Simulation summary

| Crystal | Space group | Case | experiment | Functional | Remark | Computed direct band gap [eV] |
|---|---|---|---|---|---|---|
| GaInSSe | Pm | uniaxially strained by +0.75% along [100] | - | LDA | - | 0.400 |
| PdAg$_{2}$Br$_{4}$ | P4/mmm | lattice parameters set to K$_{2}$PdBr$_{4}$ values | - | LDA | - | 0.643 |
| ordered Ge$_{0.25}$Si$_{0.75}$ | P3m1 | biaxially strained by -3% in the (0001) plane | - | HSE06@PBE | - | 1.631 |
| hafnium oxide | P4$_{2}$/nmc | under biaxial strain of -3.6% in the (001) plane, other dimensions fixed | unstrained HfO2 (phase not stated): smallest direct gap = 5.9 eV | GW (G₀W₀@LDA) | - | 6.561 |
| indium oxide | R$\bar{3}$c | at 15 gigapascals | In2O3 (cubic bixbyite, Ia-3) at ambient pressure: band gap = 2.9 eV | HSE06@PBE | - | 3.199 |
| BiNaTe$_{2}$ | I4$_{1}$/amd | - | - | HSE06 | - | 0.765 |
| ordered Si$_{0.5}$Sn$_{0.5}$ | P6$_{3}$mc | - | - | B3LYP | - | 1.354 |
| ZnNaCO$_{3}$F | P$\bar{6}$m2 | - | - | GW (G₀W₀@PBE) | - | 4.554 |
| AlGa$_{2}$In$_{3}$P$_{6}$ | Cm | biaxially strained by +2.25% in the (001) plane | - | HSE06@PBE | - | 1.698 |
| TiZrSnS$_{6}$ | - | two-dimensional structure | - | PBE | - | 0.933 |
| GaAlO3 | R-3c | - | GaAlO3 (alloy, R-3c): band gap = 6.45 eV (film, XPS energy-loss onset) | PBE | - | 3.074 |
| Na$_{6}$O$_{2}$BrI | P4/mmm | - | - | revPBE | - | 2.042 |
| tin monoxide | Pmn2$_{1}$ | - | SnO (P4/nmm): smallest direct gap = 2.5 eV | HSE06+D3(BJ) | - | 2.610 |
| TiLaKO$_{4}$ | P4/nmm | biaxially strained by -0.8% in the (001) plane | unstrained TiLaKO4 (P4/nmm): band gap = 4.09 eV (powder) | LDA | - | 2.465 |
| Ga4TeSeS2 | - | 2D slab | - | HSE06@PBE | - | 2.244 |
| PbTiO4 | Cmmm | +2.4% biaxial strain in the (001) plane | - | HSE06 | - | 2.229 |
| Sn$_{2}$ZnMgO$_{6}$ | R3 | - | - | PBE | - | 2.294 |
| Sr$_{2}$H$_{3}$I | P$\bar{3}$m1 | uniaxially strained by -2% along [1$\bar{1}$00] | - | HSE06@PBE | - | 3.624 |
| Pb$_{2}$Cs$_{2}$ClBr$_{5}$ | Fmm2 | biaxially strained by -0.8% in the (010) plane | - | LDA | - | 1.488 |
| Cd$_{2}$MgCaCl$_{8}$ | P2/m | - | - | HSE06@PBE | - | 5.133 |
| CdHg2SeTe2 | P3m1 | +1.8% shear strain between [1-100] and [11-20] | - | HSE06 | doubtful: the gap is so narrow that the bands may be crossed or inverted | 0.150 |
| Sb2GaP3 | P3m1 | - | - | HSE06@PBE | - | 1.202 |
| GaNaF$_{4}$ | Cmcm | - | - | HSE06@PBE | - | 7.995 |
| ordered W$_{0.5}$Mo$_{0.5}$O$_{3}$ | - | two-dimensional structure, in-plane uniaxial ε = +1%, ⊥ shortest lattice translation | - | HSE06@PBE | - | 4.090 |